DFT results

Mg2Cu [P6222]
functional: LDA
mean density of states in a window of roughly ±0.4 eV centred on E_F: 0.332 states/eV per atom

NbRhCoAg [No. 47]
functional: rev-vdW-DF2
mean density of states in a window of roughly ±0.2 eV centred on E_F: 0.275 states/eV per atom
Fermi-surface average of v_F: 3.665 10⁵ m/s

wurtzite InSb, ε_biax = +2% in the (11-20) plane
functional: PBE
ΔE vs. the undeformed cell: 6.131 meV per atom
mean in-plane stress σ_∥ (positive = tensile): 1.401 GPa

ordered CdS₀.₅Se₀.₂₅Te₀.₂₅ [No. 25]
functional: rev-vdW-DF2
lattice parameter a: 3.876 Å
b lattice parameter: 3.946 Å
c lattice constant: 12.93 Å
ρ: 6.047 g/cm³
mean nearest-neighbour distance: 2.710 Å
minimum first-shell distance around Se: 2.778 Å

Al₂PbSnO₆ [No. 123]
functional: vdW-DF-C09
cell volume per atom: 14.3 Å^3/atom

MnPS3 [C2/m]
functional: PET-OMat-S (machine-learned potential)
remark: doubtful: it includes the strain energy of another functional's geometry
E_f: -0.40 eV atom⁻¹

NbTiSi₄ [No. 38]
functional: PET-OMat-S (machine-learned potential)
E_f: -0.50 eV atom⁻¹

AuAlNCl [No. 160]
functional: vdW-DF-cx
E_f: 0.08 eV atom⁻¹

TiAl [No. 129], uniaxial strain ∥ [100]: -1.5%
functional: MEAM (force field)
cell volume per atom: 16.7 Å^3/atom

IrCoGeSi [No. 4], uniaxial strain ∥ [100]: -0.75%
functional: PBE
remark: doubtful
mean density of states in a window of roughly ±0.2 eV centred on E_F: 0.261 states/eV per atom

SiZrO4 [P-4m2]
functional: PBEsol
E_f: -2.70 eV atom⁻¹
experiment: SiZrO4 (zircon, I41/amd): formation enthalpy -2033.4 kJ/mol

HfMo₂N₃ [No. 187], ε_biax = +2.4% in the (0001) plane
functional: PBEsol
mean density of states in a window of roughly ±0.4 eV centred on E_F: 0.426 states/eV per atom
ΔE vs. the undeformed cell: 20.47 meV per atom
mean in-plane stress σ_∥ (positive = tensile): 12.78 GPa

RbPb₂I₅ [No. 140], pressure: 6 GPa
functional: PBEsol+D3
remark: doubtful
effective mass of electrons: 0.31 m_0

SnCdSeTe [R3m]
functional: rVV10
ρ: 6.307 g/cm³
mean nearest-neighbour distance: 3.005 Å
lattice parameter a: 4.352 Å
c lattice constant: 21.07 Å
mean Cd-site bond distance (CN = 6): 3.008 Å

Al₃B₅N₈ [No. 6]
functional: PBE+D3(BJ)
lattice parameter a: 4.719 Å
b lattice parameter: 2.669 Å
c lattice constant: 12.34 Å
ρ: 2.640 g/cm³
mean nearest-neighbour distance: 1.528 Å
lattice angle β of the conventional cell: 90.67 deg

NbGe₂ [No. 139]
functional: LDA
ρ: 8.409 g/cm³
mean nearest-neighbour distance: 2.736 Å
lattice parameter a: 3.342 Å
c lattice constant: 8.419 Å
mean Ge-site bond distance (CN = 10): 2.763 Å
experiment: NbGe2 (CrSi2 type, P6222): density 8.2 g/cm³ (x-ray density)

Al3P2Sb [P3m1]
functional: PBE
E_f: -0.41 eV atom⁻¹

ordered In₀.₂Al₀.₈Sb [No. 160], keeping the InGa₄Sb₅ lattice
functional: PBEsol
mean nearest-neighbour distance: 2.665 Å
mean Al-site bond distance (CN = 4): 2.667 Å

Pb2SnSe3 [P-3m1], at 1 GPa
functional: PBE
lattice parameter a: 4.330 Å
c lattice constant: 10.62 Å
ρ: 7.419 g/cm³
mean nearest-neighbour distance: 3.051 Å
minimum first-shell distance around Pb: 3.080 Å
first-shell Pb bond distance (max.): 3.086 Å

ordered Sr₀.₅Ca₀.₅SnO₃ [No. 225], pressure: 7.5 GPa
functional: PET-OMAD-S (machine-learned potential)
cell volume per atom: 12.6 Å^3/atom

ThCr2Si2-type LaCo₂Si₂
functional: PBE
mean density of states in a window of roughly ±0.2 eV centred on E_F: 0.799 states/eV per atom
polarization-averaged intraband plasma energy: 3.869 eV
bare in-plane plasma frequency ω_p,ab: 3.159 eV
unscreened plasma frequency along c: 4.996 eV
direction-averaged ρλ: 13.75 10⁻¹⁶ Ω m²
basal-plane ρλ: 18.21 10⁻¹⁶ Ω m²

Sn₃PO₄F₃ [No. 146], ε_biax = -0.5% in the (0001) plane
functional: PBE
cell volume per atom: 18.7 Å^3/atom
experiment: unstrained Sn3PO4F3 (R3): volume 17.34 Å³/atom (diffraction)

Cu3AsSe4 [I-42m], +0.75% biaxial strain in the (100) plane
functional: PW91
mean density of states in a window of roughly ±0.2 eV centred on E_F: 0.441 states/eV per atom

Co₂PtNiSi₄ [No. 6], ε_biax = -3% in the (001) plane
functional: r²SCAN
mean density of states in a window of roughly ±0.2 eV centred on E_F: 0.239 states/eV per atom

rhombohedral Ba₂BiTaO₆, (0001) biaxial strain, ε_∥ = +2%, ε_⊥ = 0
functional: PBEsol
effective mass of electrons: 0.48 m_0

wurtzite HgSe
functional: PBEsol
remark: without LO-TO splitting
highest optical phonon frequency at Γ: 176 1/cm
experiment: HgSe (F-43m): highest zone-centre phonon 133 cm⁻¹ (90 K, Raman scattering)

In₃PAsSb [No. 8], ε_biax = -1.2% in the (100) plane
functional: PBE
ΔE vs. the undeformed cell: 2.655 meV per atom
mean in-plane stress σ_∥ (positive = tensile): -1.151 GPa

InSbTe₃ [No. 5], keeping the BiSbTe₃ lattice
functional: LDA
mean density of states in a window of roughly ±0.2 eV centred on E_F: 0.365 states/eV per atom

ordered Hg₀.₃₇₅Zn₀.₆₂₅S [No. 6], +3% [010] uniaxial strain, lateral dimensions fixed
functional: LDA
effective mass of electrons: 0.10 m_0

MoN [F-43m]
functional: PBE+D2
remark: doubtful: it includes the strain energy of another functional's geometry
ΔE (vs. P63/mmc phase): 297.5 meV per atom

rock-salt PbSe [Fm-3m]
functional: mBJ
computed electronic band gap: 1.01 eV
experiment: band gap 0.27 eV (cubic, 300 K)

Sb₂OTe₂, sheet, strained -1.5% along both in-plane axes
functional: PBE
effective mass of electrons: 0.77 m_0